We ran DFT-PBEsol on Sn3SiC4 (P-43m) (+1.6% biaxial strain in the (001) plane) and found that its electron effective mass is 0.38 m0.
When ZnCa2O3 (P-6m2, #187) is calculated with rigid-ion Morse (force field), the minimum optical phonon frequency ω_min at the Γ point (imaginary modes negative) is -88.54 1/cm.
We ran DFT-PBEsol on palladium(II) selenide (P6_3/mmc, #194) (remark: without LO-TO splitting) and found that its highest phonon wavenumber at q = 0 (without LO–TO splitting) is 191 1/cm.
When AlGaO3 (R-3) (-3% biaxial strain in the (0001) plane) is calculated with PET-OMat-S (machine-learned potential), the average volume per atom is 9.0 Å³ per atom.
When α-lithium nitride (-0.5% uniaxial deformation along [0001]) is calculated with DFT-PBEsol, the average volume per atom is 10.8 Å³ per atom. In the lab, unstrained Li3N (P6/mmm) shows a volume of 11.36 Å³/atom (diffraction).
We ran DFT-r2SCAN on GeSi3O8 (Cmmm, #65) and found that its reciprocal of the direction-averaged inverse hole effective mass is 1.317 m0.
We ran DFT-r2SCAN on Ga2InSc3N6 (P3m1, #156) ((0001) in-plane biaxial strain of -2.4%) and found that its half-trace of the in-plane stress tensor (compression negative) is -13.34 GPa.
When Sn2GeSi (Pmm2, #25) is calculated with DFT-PBEsol (remark: doubtful), the density of states within about 0.2 eV of the Fermi energy is 0.082 states/eV per atom.
We ran DFT-PBEsol on Al5AsSb4 (R3m, #160) ((0001) in-plane biaxial strain of -1%) and found that its E(ε) − E(0) is 2.174 meV atom⁻¹ and its half-trace of the in-plane stress tensor (compression negative) is -1.228 GPa.
We ran DFT-PBEsol on Al4NiPtIr2 (Pm, #6) and found that its formation enthalpy is -0.78 eV per atom.
When mercurous bromide (I4/mmm, #139) (-1.6% uniaxial deformation along [100]) is calculated with r²SCAN+D3(BJ), the c is 11.29 Å, the mass per unit volume is 7.659 g/cc, the mean distance to the closest neighbouring atom is 2.589 Å, the shortest Hg–neighbor distance in the first coordination shell is 2.589 Å, the longest Hg bond length in the first coordination shell is 2.592 Å and the mean transverse normal strain is 0.766 %. When unstrained HgBr (I4/mmm) is measured, the density is 7.51 g/cm³. When unstrained HgBr (tetragonal, I4/mmm) is measured, a = 4.659, c = 11.132 Å.
We ran DFT (LDA) on AuMnC2O6 (R-3) (at 5 GPa) and found that its unit-cell parameter a is 4.736 Å, its c is 15.06 Å, its mass per unit volume is 6.335 g/cc, its mean distance to the closest neighbouring atom is 1.460 Å, its shortest O–neighbor distance in the first coordination shell is 1.286 Å and its longest O bond length in the first coordination shell is 1.286 Å.
When cubic potassium hexachlorostannate (Fm-3m, #225) ((001) in-plane biaxial strain of +2.25%) is calculated with PET-MAD-S 1.6 (machine-learned potential), the average volume per atom is 28.4 Å³ per atom. Experiment gives unstrained K2SnCl6 (Fm-3m) a volume of 27.64 Å³/atom (diffraction).
We ran revPBE on TiSnMg2O6 (Pmm2, #25) (remark: doubtful) and found that its reciprocal of the direction-averaged inverse hole effective mass is 1.783 m0.
We ran SevenNet-l3i5 (machine-learned potential) on Sn2ZnMgO6 (R3, #146) and found that its bulk modulus is 141 GPa.
We ran DFT (LDA) on tungsten disulfide (P6_3/mmc, #194) ((0001) in-plane biaxial strain of -2%) (remark: without LO-TO splitting) and found that its highest phonon wavenumber at q = 0 (without LO–TO splitting) is 451 1/cm. As measured, WS2 (P63/mmc) has a highest zone-centre phonon of 438 cm⁻¹ (at 300 K, by infrared reflectance, on a pressed pellet).
When GeSi15 (Amm2) (-1.6% biaxial strain in the (010) plane) is calculated with PBE0@PBE, the theoretical minimum vertical band gap is 1.481 eV.
When SnZrPb2O6 (R3m, #160) ((0001) biaxial strain, ε_∥ = +1.6%, ε_⊥ = 0) is calculated with PBE0@PBE (remark: doubtful: the step to a band edge, which was taken from another method's bands, may not hold here), the theoretical bandgap energy is 5.11 eV.
We ran PET-OMat-S (machine-learned potential) on AlGaY2N4 (Cm, #8) and found that its formation enthalpy is -1.08 eV per atom.
We ran DFT-PBEsol on AgYOTe (P3m1, #156) and found that its average volume per atom is 22.4 Å³ per atom.
When Al5YN6 (C2/m, #12) is calculated with DFT-PBE, the Al-site bond length averaged over the 6 nearest neighbours is 2.102 Å.
When zinc oxide (F-43m, #216) is calculated with DFT-PBEsol (remark: without LO-TO splitting), the highest phonon wavenumber at q = 0 (without LO–TO splitting) is 385 1/cm. Experimentally, ZnO (P63mc) has a highest zone-centre phonon of 551.7 cm⁻¹ (single crystal, 10 K, inelastic neutron scattering).
We ran DFT-PBEsol on SnSi2 (P6/mmm, #191) and found that its average volume per atom is 19.5 Å³ per atom.
When Li6F5Br (P2/m, #10) (at a pressure of 6 GPa) is calculated with rev-vdW-DF2 (remark: doubtful), the reciprocal of the direction-averaged inverse hole effective mass is 0.556 m0.
When SnHfSr2O6 (Fm-3m, #225) is calculated with DFT-PBE, the average volume per atom is 14.1 Å³ per atom.
We ran DFT-r2SCAN on B1 silicon carbide (remark: doubtful: it includes the strain energy of another functional's geometry) and found that its formation enthalpy is 0.47 eV per atom. As measured, SiC (phase not stated) has a formation enthalpy of -65.3 kJ/mol, or -0.338 eV/atom (298 K, marked uncertain).
We ran SevenNet-0 (machine-learned potential) on Cd7HgS6Te2 (P3m1, #156) and found that its average volume per atom is 28.7 Å³ per atom.
When HgCdS2 (P3m1, #156) ((0001) biaxial strain, ε_∥ = +1.5%, ε_⊥ = 0) is calculated with Stillinger-Weber (force field), the minimum optical phonon frequency ω_min at the Γ point (imaginary modes negative) is 73.75 1/cm.
When NiPd2RuGe4 (Pm, #6) is calculated with r²SCAN+rVV10, the density of states within about 0.2 eV of the Fermi energy is 0.266 states/eV per atom.
When Mo3WTe8 (Imm2, #44) is calculated with PET-OMAD-S (machine-learned potential) (remark: doubtful: it includes the strain energy of another functional's geometry), the formation enthalpy is -0.20 eV per atom.
When ScGa2AlO6 (R3) (-1% biaxial strain in the (0001) plane) is calculated with PBEsol0, the theoretical bandgap energy is 6.83 eV.
We ran DFT-PBE on NbCa3CAs2 (P-6m2, #187) and found that its mass per unit volume is 3.862 g/cc, its mean distance to the closest neighbouring atom is 2.650 Å, its unit-cell parameter a is 3.709 Å, its c is 13.54 Å and its Nb-site bond length averaged over the 3 nearest neighbours is 2.141 Å.